Simulation summary

HSE predicts that BPS4 (space group I222) has a theoretical energy gap of 3.09 eV. Experiment gives BPS4 (alloy, Ibam) a band gap of 3.3 eV (UV-vis-NIR spectroscopy).
r2SCAN+rVV10 gives LiZnSiPN4 (space group I-4) a theoretical energy gap of 3.74 eV.
rev-vdW-DF2 predicts that SnNCl (space group Pmmn) has a theoretical energy gap of 1.11 eV.
HSE predicts that AgHg2AsCl2 (space group I-42d) has a theoretical energy gap of 1.84 eV.
HSE gives Pb2BiI (space group R-3m) a theoretical energy gap of 0.00 eV.
r²SCAN predicts that Bi2(OH)3F3 (space group P-6) has a theoretical energy gap of 3.87 eV.
G0W0 with spin-orbit coupling predicts that K2LiNbO4 (space group C2/m) has a theoretical energy gap of 6.78 eV.
DD-r2SCANH with spin-orbit coupling predicts that RbCaAs (rubidium calcium arsenide) (space group P4/nmm) has a theoretical energy gap of 2.67 eV.
HSE06 with spin-orbit coupling predicts that CsAuP (space group C2/m) has a theoretical energy gap of 0.75 eV.
G0W0 with spin-orbit coupling predicts that NaNbS2 (sodium niobium sulfide) (space group P6_3/mmc) has a theoretical energy gap of 1.19 eV.
GW (G₀W₀@r2SCAN) gives MgCdGeSe4 (space group Pnma) (start: r²SCAN) a theoretical energy gap of 2.06 eV.
HSE predicts that Cs4OCl2 (space group I4/mmm) has a theoretical energy gap of 1.71 eV.
HSE predicts that LiTcO4 (lithium technetium oxide) (space group Fd-3m) has a theoretical energy gap of 4.67 eV.
HSE gives RbCuO2 (rubidium copper oxide) (space group Cmcm) a theoretical energy gap of 3.04 eV.
HSE predicts that LiBaAs (lithium barium arsenide) (space group P-6m2) has a theoretical energy gap of 1.22 eV.
DD-r2SCANH with spin-orbit coupling gives cubic As4O6 a theoretical energy gap of 7.06 eV. In experiments on As4O6 (Fd-3m), the band gap is 4.0 eV (senarmontite type).
r2SCAN+rVV10 predicts that Sn2I3Br (space group P21/m) has a theoretical energy gap of 2.11 eV.
DD-RSH-CAM with spin-orbit coupling predicts that SiAsCl2 (space group C2/m) has a theoretical energy gap of 3.80 eV.
HSE predicts that stibioclaudetite (SbAsO3) has a theoretical energy gap of 4.50 eV.
optB86b-vdW predicts that AgMgInCl6 (silver magnesium indium chloride) (space group P312) has a theoretical energy gap of 2.11 eV.
HSE gives Cs2TeSe3 (space group Cm) a theoretical energy gap of 2.62 eV.
r²SCAN gives Lu3AlN (lutetium aluminum nitride) (space group Pm-3m) a theoretical energy gap of 0.00 eV.
HSE predicts that CuAlSi2P4 (space group I-4) has a theoretical energy gap of 1.63 eV.
r²SCAN predicts that TiVH3 (titanium vanadium hydride) (space group P4/nmm) has a theoretical energy gap of 0.00 eV.
HSE gives Na2CdZnP2 (sodium cadmium zinc phosphide) (space group Pmmn) a theoretical energy gap of 1.26 eV.
HSE predicts that Na2TeO4 (space group P2/c) has a theoretical energy gap of 3.85 eV.
DD-r2SCANH with spin-orbit coupling predicts that WMoTe4 (tungsten molybdenum telluride) (space group P-6m2) has a theoretical energy gap of 0.85 eV.
r²SCAN gives Li10Hf2MoN8 (lithium hafnium molybdenum nitride) (space group P2_1) a theoretical energy gap of 2.47 eV.
HSE gives Mg2NbN3 (magnesium niobium nitride) (space group P-1) a theoretical energy gap of 2.03 eV.
HSE gives Ag4PbSI4 (space group P6_3mc) a theoretical energy gap of 2.06 eV.
r2SCAN+rVV10 gives Cs2GeO3 (space group C2/m) a theoretical energy gap of 3.83 eV.
G0W0 with spin-orbit coupling gives Mg2ScSbO6 (space group R3) a theoretical energy gap of 6.35 eV.